MACE-MPA-0 (machine-learned potential) gives LiFe₂ZnAs₂ (space group P4mm) ([001] axis strained uniaxially by +1%) a volume of 14.5 Å^3/atom.
DFT-PBEsol gives ordered Ta₀.₅Nb₀.₅N (space group P6̄m2) a volume of 10.7 Å^3/atom.
Measurements on Cs2SnCl6 (Fm-3m) find an optical gap of 4.4 eV (cubic vacancy-ordered perovskite, powder, optical absorption). GW (G0W0 from PBE) gives cesium hexachlorostannate (space group Fm3̄m) a computed band-gap energy of 4.91 eV.
GW (G0W0 from PBE) gives K₂TaNbO₆ (space group P4/mmm) a computed minimum direct energy gap of 2.950 eV.
DFT-r2SCAN predicts that Al2PAs (space group R3m) (-3.6% biaxial strain in the (11-20) plane) has a computed minimum direct energy gap of 2.244 eV.
DFT-r2SCAN gives ordered Zr₀.₈Hf₀.₂O₂ (space group Immm) (P = 6 GPa) a computed band-gap energy of 3.98 eV.
DFT-PBE gives In₂GaSbN₄ (space group Cm) a D_calc of 6.375 g/cc, a mean NN distance of 2.072 Å, a lattice parameter along the a axis of 13.20 Å, a b-axis length of 3.430 Å, a cell length c of 5.966 Å and a lattice parameter β (conventional cell) of 113.0 deg.
DFT-PBEsol predicts that Ta₂VN₃ (space group P6̄m2) has a D_calc of 12.69 g/cc, a mean NN distance of 2.157 Å, a lattice parameter along the a axis of 2.852 Å, a cell length c of 16.90 Å and a mean bond length between the V site and its 6 nearest neighbours of 2.090 Å.
DFT-r2SCAN gives KBi2TaO6 (space group P4mm) an E_form of -1.95 eV per atom.
DFT-PBE predicts that K₂NiAs₂ (space group Cmcm) has a maximum local spin moment of 0.000 μB.
HSEsol predicts that a sheet of ZrSSe (on the lattice of PtSSe) has a computed band-gap energy of 0.97 eV.
RPBE gives MnCoPdNi (space group Pmm2) a density of electronic states g(E) within roughly 0.2 eV on either side of the Fermi level of 0.756 states/eV per atom, a mean Fermi speed of 2.978 10⁵ m/s, a degree of spin polarisation around EF of -41.81 % and a maximum local spin moment of 3.303 μB.
PET-OMat-S (machine-learned potential) predicts that HfGeSi₄N₈ (space group Pm) has a volume of 12.0 Å^3/atom.
DFT-PBE predicts that Ga₂PBr (space group P6̄m2) has an orientationally averaged effective hole mass (harmonic average) of 0.867 m₀.
PET-OMat-S (machine-learned potential) predicts that Fe₃AlB (space group Pm3̄m) has a bulk elastic modulus of 168 GPa.
DFT-PBE gives TiGeO₄ (space group Cmmm) ((001) in-plane biaxial strain of +0.8%) a strain energy Es of 1.167 meV per atom and a mean in-plane stress σ∥ (positive = tensile) of 2.605 GPa.
PET-OMat-S (machine-learned potential) predicts that Cr₂AlNbSe₆ (space group R3) ((0001) in-plane biaxial strain of -0.75%) has a strain energy Es of 0.842 meV per atom and a mean in-plane stress σ∥ (positive = tensile) of -0.866 GPa.
DFT-PBE predicts that MgMnO₃ (space group I4/mcm) has a volume of 9.7 Å^3/atom.
DFT-PBE gives MgCdCo₄O₆ (space group Cm) (remark: not the ground state) a D_calc of 5.120 g/cc, a mean NN distance of 1.993 Å, a lattice parameter along the a axis of 5.730 Å, a b-axis length of 9.956 Å, a cell length c of 5.327 Å and a lattice parameter β (conventional cell) of 90.05 deg.
DFT-PBEsol gives ordered Hf₀.₅Ti₀.₅N (space group P4/mmm) ((001) in-plane biaxial strain of -1%) (remark: without LO-TO splitting) a highest-frequency Γ mode without LO–TO splitting of 604 cm-1.
Experimentally, NaBr (Fm-3m) has a volume of 26.64 Å³/atom (diffraction). SCAN gives rock-salt NaBr (space group Fm-3m) a volume of 25.7 Å^3/atom.
GW (G0W0 from PBE) predicts that TiSnS4 (space group P-3m1) (+2.4% biaxial strain in the (0001) plane, other dimensions held) has a computed minimum direct energy gap of 1.483 eV.
DFT-PBE predicts that Fe₂HfO₄ (space group Fd3̄m) has an E_form of -1.82 eV per atom.
DFT-PBEsol predicts that a 2D sheet of ScGe₂SbSe₅ (biaxially strained in plane by +1.5%) (remark: doubtful) has an IP of 5.07 eV.
DFT-r2SCAN predicts that WTi₃Si₄ (space group Pmm2) (P = 2 GPa) has a longest W–neighbour distance in the first coordination sphere of 2.984 Å and a volume change of -1.262 %.
DFT-r2SCAN predicts that Lu₂Ni₁₂P₇ (space group P6̄) has a computed band-gap energy of 0.00 eV.
SCAN predicts that TiVGe4 (space group F222) has a density of electronic states g(E) within roughly 0.2 eV on either side of the Fermi level of 0.432 states/eV per atom.
GW (G0W0 from PBE) predicts that ScGaAlN₃ (space group P3m1) has a computed band-gap energy of 2.46 eV.
In the lab, WMoS2Se2 (alloy, P63/mmc) shows an optical gap of 1.74 eV (nanostructure, UV-Vis absorbance). PBE+D3(BJ) gives WMoS2Se2 (space group P3m1) (+1.5% biaxial strain in the (0001) plane) a computed band-gap energy of 0.59 eV.
DFT-PBEsol gives Pb₃MgO₄ (space group P4/mmm) a D_calc of 8.773 g/cc, a mean NN distance of 2.233 Å, a lattice parameter along the a axis of 3.470 Å and a mean bond length between the Pb site and its 6 nearest neighbours of 2.655 Å.
DFT-HSE06 gives WSeTe (space group P3m1) a computed band-gap energy of 0.56 eV.
revPBE gives thallium lead iodide (space group Pm3̄m) an E_form of -0.62 eV per atom.